{"formula": "L12 LiAl3(111) surface", "case": "7.0 Å thin film", "xc": "PBE+D3(BJ)", "work function Φ [eV]": 4.0}
{"formula": "ordered W0.5Mo0.5Si2(101) surface", "sg": "P4/mmm", "case": "8.9 Å thin film", "xc": "PW91", "calculated bandgap energy [eV]": 0.0}
{"formula": "ordered Ge0.375Sn0.375Si0.25", "sg": "Cm", "xc": "DFT (PBEsol)", "average volume per atom [Å^3/atom]": 26}
{"formula": "TiSnS4(110) surface", "sg": "Imma", "case": "10.2 Å thin film", "xc": "DFT (PBE)", "average distance from each atom to its closest neighbor [Å]": 2.396, "z_max − z_min of the slab's atomic positions [Å]": 8.439, "smallest interatomic separation [Å]": 2.290}
{"formula": "chromium(III) tantalate(110) surface", "sg": "I4_1md", "case": "4.7 Å thin film", "xc": "DFT (PBEsol)", "average distance from each atom to its closest neighbor [Å]": 1.869, "z_max − z_min of the slab's atomic positions [Å]": 4.264, "smallest interatomic separation [Å]": 1.857}
{"formula": "Si3Ge2Sn(100) surface", "sg": "Imm2", "case": "H-terminated 8.0 Å slab", "xc": "DFT (r2SCAN)", "ionisation energy [eV]": 4.6}
{"formula": "NaMgBO3", "sg": "C2/c", "case": "neutral O vacancy defect (5-fold site), 36-atom host supercell, chemical potentials taken from the elemental phases", "xc": "DFT (r2SCAN)", "defect formation enthalpy ΔH_f [eV]": 6.7}
{"formula": "ZrInC2", "sg": "P2/m", "xc": "DFT (PBEsol)", "formation energy per atom [eV per atom]": 0.4}
{"formula": "WMoTe3Se", "case": "two-dimensional (2D) nanosheet", "xc": "DFT (PBEsol)", "density of electronic states g(E) within roughly 0.4 eV on either side of the Fermi level [states/eV per atom]": 0.247, "ΔE_mix vs. isostructural 2D WMoTe4 and 2D WMoSe4 [meV atom⁻¹]": -12.84}
{"formula": "vanadium(IV) sulfide", "sg": "P6_3/mmc", "case": "two-dimensional (2D) nanosheet, 1-layer", "xc": "PBE+D3(BJ)", "density of electronic states g(E) within roughly 0.2 eV on either side of the Fermi level [states/eV per atom]": 0.342, "spin polarization near the Fermi level [%]": -8.47, "largest local magnetic moment (spin contribution) [μ_B]": 0.868}
{"formula": "PbSnS2(10-10) surface", "sg": "R-3m", "case": "8.3 Å thin film", "xc": "DFT (LDA)", "calculated bandgap energy [eV]": 0.4, "expt.": "bulk PbSnS2 (Pnma): optical gap = 1.05 eV"}
{"formula": "Hg2ZnTe3", "sg": "C2", "case": "Li dopant on a Hg site, 1 of 8 replaced", "xc": "PET-OMat-S+D3(BJ) (machine-learned potential)", "energy of substitution [eV]": -1.0}
{"formula": "Heusler MnNi2Sb", "sg": "Fm-3m", "case": "(110) surface, 6.3 Å film", "xc": "DFT (LDA)", "magnetic moment [μ_B/atom]": 1.1}
{"formula": "Al2In2AsSb3", "sg": "Cmm2", "xc": "DFT (PBEsol)", "formation energy per atom [eV per atom]": -0.1}
{"formula": "wurtzite GaP", "sg": "P63mc", "case": "(11-20) surface, 3.8 Å film", "xc": "rSCAN", "electron affinity (EA) [eV]": 3.9, "expt.": "GaP (zincblende, F-43m): electron affinity = 3.8 eV (298 K)"}
{"formula": "ZrPtSi", "sg": "F-43m", "case": "Lu dopant on a Zr site, 1 of 8 replaced", "xc": "DFT (PBE)", "cell parameter a [Å]": 6.151, "average bond length at the dopant site (4 nearest neighbors) [Å]": 2.728, "change in average atomic volume [%]": 1.042}
{"formula": "orthorhombic Ag3Sn", "case": "Cd dopant on an Ag site (site 2 of 2), 1 of 24 replaced", "xc": "PET-OMat-S (machine-learned potential)", "energy of substitution [eV]": 0.1}
{"formula": "KHg2(110) surface", "sg": "Imma", "case": "10.8 Å thin film", "xc": "DFT (PBEsol)", "work function Φ [eV]": 2.8}
{"formula": "Sn3Ge3SeS2Te3", "sg": "Cm", "case": "(010) surface, 18.6 Å film", "xc": "revPBE", "ionisation energy [eV]": 4.3}
{"formula": "Pt2Al3", "sg": "P-3m1", "case": "under -0.8% of biaxial strain in the (0001) plane", "xc": "DFT (PBE)", "density of electronic states g(E) within roughly 0.4 eV on either side of the Fermi level [states/eV per atom]": 0.184}
{"formula": "RbBiO2(001) surface", "sg": "C2/c", "case": "5.0 Å thin film", "xc": "hybrid DFT (HSE06)", "calculated bandgap energy [eV]": 3.5}
{"formula": "lead dichloride(110) surface", "sg": "Fm-3m", "case": "4.9 Å thin film", "xc": "DFT (PBEsol)", "surface energy σ [J m⁻²]": 0.1}
{"formula": "ZrTiNO", "sg": "R3m", "case": "Nb substituting for Ti, 14.3% Nb", "xc": "DFT (LDA)", "density of electronic states g(E) within roughly 0.4 eV on either side of the Fermi level [states/eV per atom]": 0.399}
{"formula": "4H-strontium manganese trioxide", "xc": "WC", "remark": "not the ground state", "largest local magnetic moment (spin contribution) [μ_B]": 2.401, "expt.": "SrMnO3 (Pm-3m): ordered moment = 2.6 μB (for Mn, 77 K, neutron diffraction)"}
{"formula": "w-boron nitride(11-20) surface", "case": "5.1 Å thin film", "xc": "HSE06@PBE", "electron affinity (EA) [eV]": 2.0, "expt.": "BN (cubic, F-43m): electron affinity = -0.3 eV"}
{"formula": "TiTaNbC3", "sg": "P3m1", "case": "neutral Ti vacancy defect, supercell of 24 atoms", "xc": "revPBE", "density of electronic states g(E) within roughly 0.4 eV on either side of the Fermi level [states/eV per atom]": 0.272}
{"formula": "bcc elemental iron(110) surface", "case": "5.9 Å thin film", "xc": "DFT (PBE)", "density of electronic states g(E) within roughly 0.2 eV on either side of the Fermi level [states/eV per atom]": 1.122, "spin polarization near the Fermi level [%]": -21.32, "largest local magnetic moment (spin contribution) [μ_B]": 2.580}
{"formula": "VTaC2(11-20) surface", "sg": "R-3m", "case": "9.2 Å thin film", "xc": "DFT (PBE)", "density of electronic states g(E) within roughly 0.2 eV on either side of the Fermi level [states/eV per atom]": 0.482}
{"formula": "zinc-blende Si0.5Ge0.5", "xc": "DFT (PBE)", "calculated lowest direct band-gap energy E_dir [eV]": 1.328}
{"formula": "thorium", "sg": "Fm-3m", "xc": "DFT (PBEsol)", "average volume per atom [Å^3/atom]": 30, "expt.": "volume = 32.86 Å³/atom (diffraction)"}
{"formula": "ZrIn2N3", "sg": "Immm", "xc": "MACE-MPA-0 (machine-learned potential)", "B_0 [GPa]": 139}
{"formula": "ordered Mg0.6Zn0.4O", "sg": "Immm", "xc": "rigid-ion Morse (force field)", "average volume per atom [Å^3/atom]": 9}